Calculated properties

magnesium titanate(100) in P-1, 15.1 Å thick | HISS | computed min. direct gap 6.045 eV; vs experiment: bulk MgTiO3 (R-3): band gap 3.7 eV (298 K)
MgZn3Te4 in P3m1 | HSE06 hybrid DFT | computed min. direct gap 2.211 eV; vs experiment: MgZn3Te4 (alloy, F-43m): band gap 2.4 eV (UV-vis-NIR transmittance)
HBiSe2O6 in Cmc21 | HSE12 | computed min. direct gap 5.416 eV
Sc5GaN6 in C2/m, (010) surface, 14.1 Å film | HSE06 hybrid DFT | computed min. direct gap 1.701 eV
ZrSnSe4 in Cmc21, sheet, 3 layers | HSE06+D3(BJ) | computed min. direct gap 1.219 eV
Sr2CdSb2(010) in Cmc21, 8.8 Å thick | HSE06 hybrid DFT | computed min. direct gap 1.120 eV
boron arsenide, (110) slab, with a thickness of about 12 Å | HSE06 hybrid DFT | computed min. direct gap 2.026 eV
InGa2Te3 in C2/m, nanosheet, 1 layer thick | HSE06+D3 | computed min. direct gap 2.061 eV
InAlSe2(010) in Cc, 8.7 Å thick | HISS | computed min. direct gap 2.890 eV
MgLu2TiO6(010) in P21/c, 11.1 Å thick | HSE06 hybrid DFT | computed min. direct gap 4.865 eV
In3AsS3 in Cm, (010) surface, 8.1 Å film | rMS-RPBEl | computed min. direct gap 1.812 eV
SnGe4Si(010) in Cm, 6.1-Å-thick slab passivated with hydrogen | HSE12s | computed min. direct gap 2.049 eV
ZnV2O6 in Amm2, (110) surface, 3.7 Å film | HISS | computed min. direct gap 5.008 eV; vs experiment: bulk ZnV2O6 (C2/m): smallest direct gap 2.6 eV (powder, diffuse reflectance)
PtTeSe4 in P-1, nanosheet, layer count 3 | TM | computed min. direct gap 0.462 eV
MgZnSe2(110) in I-42d, 8.2 Å thick | HSE06 hybrid DFT | computed min. direct gap 3.357 eV
CsKAgSb(110) in Ama2, 10.2 Å thick | HISS | computed min. direct gap 1.120 eV
chalcopyrite MgSnSb2(110), 6.9 Å thick | HSE06 hybrid DFT | computed min. direct gap 0.772 eV
In2AlNAs2(100) in I-4m2, 4.0 Å thick | DFT-LDA | computed min. direct gap 0.400 eV
cesium hexafluoroplatinate(IV) in P-3m1, (11-20) slab, 12.4 Å thick | DFT-LDA | computed min. direct gap 1.945 eV
barium zincate in Pna21 | HSE06 hybrid DFT | computed min. direct gap 3.907 eV
MgSnPAs(010) in Cc, 8.5 Å thick | GW (G₀W₀@PBEsol) | computed min. direct gap 2.242 eV
MoSSe in Pnnm, nanosheet, 1 layer thick | HSE06+D3 | computed min. direct gap 2.167 eV
FrTlCl3, (110) slab, with a thickness of about 8 Å | HSEsol | computed min. direct gap 3.076 eV
Al5PAsSb3 in Imm2 | DFT-LDA | computed min. direct gap 0.903 eV